Compound, Space group, System, Functional, Remark, Result, experiment
InAlGa2N3As, Pm, -, r2SCAN-L, -, formation energy -0.44 eV per atom, -
SnZnS2, R3m, -, rev-vdW-DF2, -, B_0 28 GPa, -
Ga2AlTe3, C2/m, +1.2% [010] uniaxial strain, r2SCAN+D3(BJ), -, atomic volume 31.0 Å³ per atom, -
WMoAl2, Cmmm, -, PBEsol+DMFT, -, largest long-lived d-shell local moment in the paramagnetic state 0.120 Bohr magnetons; largest instantaneous d-electron local moment 1.720 Bohr magnetons; QP mass enhancement 1.063, -
YNb2Al4, I4/mmm, -, GGA-PBEsol, without LO-TO splitting, highest phonon wavenumber at q = 0 (without LO–TO splitting) 382 cm^-1, -
CaIn2PbBr6, R3, -1.5% [0001] uniaxial strain, r2SCAN meta-GGA, -, E_strain 0.240 meV/atom; σ_uniaxial (tensile > 0) -0.146 GPa, -
MgTiNi2, Fm-3m, -, DFT-LDA, -, lowest zone-center optical phonon frequency (negative if imaginary) 142.0 cm^-1, -
SrPdH6, R-3m, -0.75% [0001] uniaxial strain, HSE06 hybrid DFT, -, calculated band gap E_g 2.73 eV, -
Cd3ZnS3Te, Pm, "(010) biaxial strain, ε = -0.5%", HSE06 hybrid DFT, -, atomic volume 26.1 Å³ per atom, -
L21 TiCo2Al, -, +2% [110] uniaxial strain, r2SCAN meta-GGA, -, density of electronic states g(E) within roughly 0.2 eV on either side of the Fermi level 0.299 states/eV per atom; mean Fermi speed 4.423 10⁵ m/s; DOS spin polarization near E_F 98.27 %; largest atomic spin magnetic moment 0.831 Bohr magnetons; E_strain 4.654 meV/atom; σ_uniaxial (tensile > 0) 5.923 GPa, unstrained TiCo2Al (Fm-3m): ordered moment 0.35 μB (for Co)
cristobalite-type BAsO4, -, "(110) biaxial strain, ε = -1.2%", r2SCAN meta-GGA, without LO-TO splitting, highest phonon wavenumber at q = 0 (without LO–TO splitting) 983 cm^-1, -
LiRuBi2O6, R3, -, GGA-PBEsol, not the ground state, length of lattice vector a 5.572 Å; unit cell dimension c 13.77 Å; ρ_calc 8.367 g/cm³; mean NN distance 2.037 Å, -